Formula & Symmetry & System & Functional & Remark & Result & observed \\
\hline
Pb3Si4Ge7 & Cm & - & PET-OMat-S (machine-learned potential) & - & ΔEf 0.19 eV/atom & - \\
silver zirconium sulfide AgZrS2 & R3m & - & PBE & - & ΔEf -0.97 eV/atom & - \\
intermetallic TaWMo & Fmm2 & -3% uniaxial strain along [100] & LAK & - & D(E) averaged from about 0.2 eV below to about 0.2 eV above EF 0.442 states/eV per atom; average Fermi velocity 7.699 10⁵ m/s & - \\
ordered Cd0.5Zn0.5S0.5Se0.5 & P3m1 & +2% biaxial strain in the (0001) plane, other dimensions held & Stillinger-Weber (force field) & without LO-TO splitting & highest phonon wavenumber at q = 0 (without LO–TO splitting) 407 cm-1 & - \\
thallium gallium ditelluride (TlGaTe2) & I4/mcm & -4.5% uniaxial strain along [001] & MACE-MPA-0 (machine-learned potential) & without LO-TO splitting & highest phonon wavenumber at q = 0 (without LO–TO splitting) 208 cm-1 & - \\
ordered InAs0.8Sb0.2 & R3m & - & PBE & - & average volume per atom 31.0 A^3/atom & - \\
cesium cadmium trichloride (CsCdCl3) & R-3m & on the lattice of CsMnCl3 & PBEsol & - & ⟨dNN⟩ 2.770 angstrom; ⟨d⟩ from the Cd site to its 6 NNs 2.576 angstrom & - \\
intermetallic WAl & Cmmm & - & r²SCAN & - & ρ 11.52 g cm⁻³; ⟨dNN⟩ 2.687 angstrom; length of lattice vector a 3.263 angstrom; lattice parameter b 4.361 angstrom; cell parameter along the c axis 4.269 angstrom; ⟨d⟩ from the W site to its 14 NNs 2.884 angstrom & - \\
zirconium niobium fluoride ZrNbF6 & Fm-3m & -3% biaxial strain in the (001) plane & PBE & - & calculated electronic band gap 0.00 eV & - \\
Fe5Co2PdNi2 & P4/mmm & at 6 GPa & PBE & - & D(E) averaged from about 0.2 eV below to about 0.2 eV above EF 1.122 states/eV per atom; DOS spin polarization near EF -73.54 %; max. atomic spin moment ms 2.845 μ_B & - \\
CdZnO2 & P3m1 & - & PBE & - & average volume per atom 14.5 A^3/atom & - \\
L21 Ni2MnSb & - & - & LDA & - & D(E) averaged from about 0.2 eV below to about 0.2 eV above EF 0.531 states/eV per atom; average Fermi velocity 4.593 10⁵ m/s; DOS spin polarization near EF -10.08 %; max. atomic spin moment ms 3.714 μ_B & - \\
TlInAsBr & Fmmm & -2% biaxial strain in the (100) plane & PET-OMat-S (machine-learned potential) & - & average volume per atom 29.9 A^3/atom & - \\
TaSi5C6 & P3m1 & - & PET-OMat-S (machine-learned potential) & - & average volume per atom 11.1 A^3/atom & - \\
hafnium titanium vanadium oxide HfTi2VO8 & Cm & - & SevenNet-0+D3(BJ) (machine-learned potential) & - & average volume per atom 12.6 A^3/atom & - \\
LaYO3 & P3m1 & +3% biaxial strain in the (0001) plane & PBE & - & average volume per atom 15.6 A^3/atom & - \\
lanthanum bismuth aluminum oxide LaBiAl2O6 & R32 & -1.5% biaxial strain in the (0001) plane & CHGNet 0.3.0+D3(BJ) (machine-learned potential) & - & average volume per atom 10.7 A^3/atom & - \\
ordered W0.25Mo0.75N & P2/m & - & PBEsol & - & average volume per atom 9.8 A^3/atom & - \\
ordered PbS0.5Se0.5 & R-3m & - & PBEsol & - & modulus of rigidity (Hill average) 31.45 GPa; Hill-averaged Young's modulus 79.62 GPa; elastic stiffness coefficient c11 96.70 GPa; elastic stiffness coefficient c12 29.30 GPa; elastic stiffness coefficient c13 44.19 GPa & - \\
CsPbBr3 & Amm2 & - & LDA & - & reciprocal of the direction-averaged inverse hole effective mass 0.200 mₑ & CsPbBr3 (Pnma): hole mass = 0.24 m_e (single crystal, angle-resolved photoelectron spectroscopy) \\
intermetallic MnMg & Pm-3m & - & LDA & not the ground state & calculated electronic band gap 0.00 eV & - \\
zincblende aluminum monophosphide & - & - & PBE & - & total (electronic + ionic) dielectric constant 10.4 & static permittivity = 9.8 (compilation) \\
ordered Hf0.25Ti0.75Si0.75Ge0.25 & Pm & - & PET-OMat-S (machine-learned potential) & - & modulus of rigidity (Hill average) 84.87 GPa; Hill-averaged Young's modulus 212.3 GPa & - \\
molybdenum platinum silicide MoPt2Si3 & Pmc2_1 & - & r²SCAN+rVV10 & - & D(E) averaged from about 0.4 eV below to about 0.4 eV above EF 0.197 states/eV per atom & - \\